{"formula": "tetragonal HfTiCN", "sg": "P4/mmm", "xc": "r2SCAN", "mean atomic volume [Å³/atom]": 11}
{"formula": "cubic VRuSi", "sg": "F-43m", "xc": "LDA", "mean atomic volume [Å³/atom]": 15}
{"formula": "body-centered cubic elemental rubidium", "xc": "r2SCAN", "mean atomic volume [Å³/atom]": 95, "expt.": "volume = 87.10 Å³/atom (5 K, diffraction)"}
{"formula": "cubic K (elemental potassium)", "sg": "Im-3m", "case": "-2.4% biaxial strain in the (110) plane", "xc": "PBE", "mean atomic volume [Å³/atom]": 62, "expt.": "unstrained K (Im-3m): volume = 75.62 Å³/atom (diffraction)"}
{"formula": "orthorhombic W2AgPt", "sg": "Pmm2", "xc": "PBE", "mean atomic volume [Å³/atom]": 16}
{"formula": "tetragonal NaSnSi", "sg": "P4/nmm", "xc": "r2SCAN", "mean atomic volume [Å³/atom]": 26}
{"formula": "tetragonal YScIn2N4", "sg": "I-4m2", "xc": "r2SCAN", "mean atomic volume [Å³/atom]": 13}
{"formula": "tetragonal LaNi2P2", "sg": "I4/mmm", "xc": "PET-OMAD-S (machine-learned potential)", "mean atomic volume [Å³/atom]": 15, "expt.": "volume = 15.47 Å³/atom (diffraction)"}
{"formula": "Heusler ScPd2In", "sg": "Fm-3m", "xc": "LDA", "mean atomic volume [Å³/atom]": 16}
{"formula": "CuAu-ordered GaAlN2", "case": "+1% biaxial strain in the (001) plane", "xc": "PET-MAD-S 1.6 (machine-learned potential)", "mean atomic volume [Å³/atom]": 11}
{"formula": "cubic perovskite barium metastannate", "case": "at 10 GPa", "xc": "PET-OMAD-S (machine-learned potential)", "mean atomic volume [Å³/atom]": 13, "expt.": "BaSnO3 (Pm-3m) at ambient pressure: volume = 13.87 Å³/atom (diffraction)"}
{"formula": "rhombohedral ScAlN2", "sg": "R-3m", "case": "-1.6% biaxial strain in the (0001) plane", "xc": "PBEsol", "mean atomic volume [Å³/atom]": 10}
{"formula": "trigonal BeMgZnTe3", "sg": "P3m1", "xc": "PET-OMAD-S (machine-learned potential)", "mean atomic volume [Å³/atom]": 28}
{"formula": "antifluorite dilithium sulfide", "sg": "Fm-3m", "case": "at 20 GPa", "xc": "PBE", "mean atomic volume [Å³/atom]": 12, "expt.": "Li2S (Fm-3m) at ambient pressure: volume = 15.62 Å³/atom (diffraction)"}
{"formula": "rock-salt YS", "sg": "Fm-3m", "case": "+2% uniaxial strain along [110]", "xc": "PBEsol", "mean atomic volume [Å³/atom]": 20, "expt.": "unstrained YS (Fm-3m): volume = 20.65 Å³/atom (diffraction)"}
{"formula": "zinc-blende ZnSe", "case": "-1.6% uniaxial strain along [001]", "xc": "PBEsol", "mean atomic volume [Å³/atom]": 22, "expt.": "unstrained ZnSe (F-43m): volume = 22.55 Å³/atom (diffraction)"}